crystal; symmetry; system; experiment; method; remark; result
alpha-trisilicon tetranitride; P31c; +1.5% (0001) biaxial strain; unstrained Si3N4 (P31c): optical gap 5.6 eV (powder, diffuse reflectance edge); DFT (PBE); -; calculated E_g 4.37 eV
ZrCS; C2/m; -1% (001) biaxial strain; -; DFT (PBE); -; "longest Zr bond length in the first coordination shell 2.725 angstrom; strain perpendicular to the (001) plane 0.688 %"
R8 Si; R-3; -; Si (Fd-3m): transverse speed of sound 5.39 km/s (single crystal), Debye temperature 630 K (approximate, rounded value); spline MEAM (force field); doubtful: this method may have relaxed the cell to another structure than the given one; "transverse wave speed c_T in a polycrystalline solid 6.282 km/s; elastic-constant Debye temperature T_D 810.2 K"
PbSiS3; R3c; +1% [0001] uniaxial strain; -; DFT (PBEsol); -; calculated lowest direct bandgap 1.416 eV
Pt2SSeTe2; Pm; -2% (001) biaxial strain; -; optB88-vdW; -; mean atomic volume 22.7 Å^3/atom
NaLiTaNbO6; C2; +2% (100) biaxial strain; -; HSE06@PBE; -; calculated E_g 5.78 eV
Sn3Ge6Si; R3m; -; -; MACE-MPA-0 (machine-learned potential); -; mean atomic volume 26.4 Å^3/atom
LiBi5V4O18; Cm; -; -; DFT (r2SCAN); -; net magnetic moment μ 0.00 Bohr magnetons per atom
InScAl2N4; P3m1; -; -; DFT-LDA; -; hole effective mass (harmonic mean over directions) 0.815 mₑ
CuGaBTe4; I-4; -3% strain along [001], no Poisson relaxation; -; DFT (PBEsol); -; density of states N(E) averaged over approximately E_F ± 0.2 eV 0.396 states/eV per atom
BaLaGaO4; I4mm; -1.5% [001] uniaxial strain; -; HSE06@PBE; -; calculated lowest direct bandgap 5.122 eV
Ta3C2Si; P63/mmc; -0.5% biaxial strain in the (0001) plane; -; DFT (r2SCAN); -; "density of states N(E) averaged over approximately E_F ± 0.4 eV 0.432 states/eV per atom; elastic strain energy 0.360 meV/atom; average of the two in-plane principal stresses (tension taken as positive) -1.419 GPa"
Mg2CdCo3O6; R3; -; -; MACE-MPA-0 (machine-learned potential); not the ground state; K_0 128 GPa
Ge7Sn; P3m1; +2% (0001) biaxial strain; -; GFN1-xTB (tight binding); -; "elastic strain energy 6.157 meV/atom; average of the two in-plane principal stresses (tension taken as positive) 2.082 GPa"
LiIn; Fd-3m; -; -; LDA (VWN); -; "density of states N(E) averaged over approximately E_F ± 0.2 eV 0.208 states/eV per atom; mean Fermi velocity ⟨v_F⟩ 6.417 10⁵ m/s"
WMoSe2Te2; P-6m2; +1.2% (0001) biaxial strain; -; DFT-LDA; -; conduction-band effective mass 0.64 mₑ